DFT results

DFT-PBEsol run on cubic Fe₃NRe (space group #221) (remark: doubtful) finished: E_f = 0.1 eV per atom
DFT-PBEsol run on orthorhombic Pb₂Sn₂Ti₂Zr (space group #69) (remark: doubtful: it includes the strain energy of another functional's geometry) finished: E_f = 0.0 eV per atom
MS2 run on triclinic GeN₂OSi (space group #1), P1-type order, 62% pairs of dissimilar atoms (remark: doubtful: it includes the strain energy of another functional's geometry) finished: E_f = -1.1 eV per atom
DFT-PBEsol run on trigonal AlIn₅N₆ (space group #156) finished: E_f = -0.2 eV per atom
DFT (r2SCAN) run on orthorhombic Si₂SrZr (space group #38) (remark: doubtful: it includes the strain energy of another functional's geometry) finished: E_f = -0.5 eV per atom
PBE+U run on cubic CoGd₄Mg (space group #216) finished: E_f = -0.1 eV per atom
PET-OMat-S (machine-learned potential) run on monoclinic molybdenum diarsenide (MoAs₂) (space group #12), relaxed from C2 finished: E_f = -0.2 eV per atom
MACE-MPA-0 (machine-learned potential) run on tetragonal CNTaZr (space group #123) finished: E_f = -1.2 eV per atom
PET-OMAD-S (machine-learned potential) run on trigonal ordered Cd₀.₇₅Hg₀.₂₅S (space group #156) finished: E_f = -0.5 eV per atom
DFT-PBEsol run on tetragonal ordered Hf₀.₂₅Ti₀.₇₅O₂ (space group #115) (remark: doubtful: it includes the strain energy of another functional's geometry) finished: E_f = -3.1 eV per atom
DFT-PBEsol run on cubic ordered Ba₀.₅Sr₀.₅PbO₃ (space group #225) finished: E_f = -1.7 eV per atom
PET-OMat-S (machine-learned potential) run on cubic ordered Mg₀.₅Cd₀.₅Sc₂Se₄ (space group #216) finished: E_f = -1.5 eV per atom
PBE+U run on rhombohedral Fe₃NaO₁₂V₄ (space group #148) finished: E_f = -2.1 eV per atom
TPSS run on cubic germanium(IV) nitride (Ge₃N₄) (space group #220) (remark: doubtful: it includes the strain energy of another functional's geometry) finished: E_f = 0.1 eV per atom; vs experiment: Ge3N4 (phase not stated): formation enthalpy -65.3 kJ/mol (298 K)
PET-MAD-S 1.6 (machine-learned potential) run on ZrNbC2 (space group R-3m) finished: E_f = -0.9 eV per atom
MACE-MPA-0 (machine-learned potential) run on cubic KOs₂S₆ (space group #227) finished: E_f = -0.2 eV per atom
DFT (LDA) run on trigonal I₆ScV (space group #162) (remark: doubtful: it includes the strain energy of another functional's geometry) finished: E_f = -1.2 eV per atom
DFT-PBEsol run on rhombohedral C₇Si₆Zr (space group #160) (remark: doubtful: it includes the strain energy of another functional's geometry) finished: E_f = -0.1 eV per atom
DFT-PBEsol run on tetragonal ReW₃ (space group #123) finished: E_f = 0.0 eV per atom
PBE+U run on GdCoB4 (space group Pbam) finished: E_f = -0.5 eV per atom
revTPSS run on cubic CoMo (space group #221) finished: E_f = 0.2 eV per atom
optB88-vdW run on AgGaSSe (space group P3m1) (remark: doubtful: it includes the strain energy of another functional's geometry) finished: E_f = -0.2 eV per atom
PBE+D3 run on hexagonal strontia (SrO) (space group #194), initial space group P63/mmc finished: E_f = -2.7 eV per atom; vs experiment: SrO (Fm-3m): formation enthalpy -592 kJ/mol (298 K)
DFT-PBEsol run on rhombohedral C₅Ti₂V₂W (space group #166) finished: E_f = -0.6 eV per atom
DFT-PBEsol run on rhombohedral ordered Sn₀.₅Si₀.₅C (space group #160) finished: E_f = 0.4 eV per atom
DFT (LDA) run on tetragonal ordered In₀.₅Ga₀.₃₇₅Al₀.₁₂₅N (space group #81) (remark: doubtful: it includes the strain energy of another functional's geometry) finished: E_f = -0.6 eV per atom
DFT-PBEsol run on orthorhombic ordered Ba₀.₅Sr₀.₅HfO₃ (space group #25) (remark: doubtful: it includes the strain energy of another functional's geometry) finished: E_f = -3.6 eV per atom
DFT-PBEsol run on wurtzite magnesia finished: E_f = -2.7 eV per atom; vs experiment: MgO (Fm-3m): formation enthalpy -601.7 kJ/mol (298 K, Kubaschewski thermochemical tables)
PET-MAD-S 1.6 (machine-learned potential) run on orthorhombic B₂InSb₃ (space group #44) finished: E_f = 0.3 eV per atom
PBE+U run on monoclinic Ni₄O₅Zn (space group #12) finished: E_f = -1.3 eV per atom
LAK run on rhombohedral HfMoNSi (space group #160) (remark: doubtful: it includes the strain energy of another functional's geometry) finished: E_f = -0.4 eV per atom
DFT (LDA) run on tetragonal CuSe₈Tl₅ (space group #111) finished: E_f = -0.2 eV per atom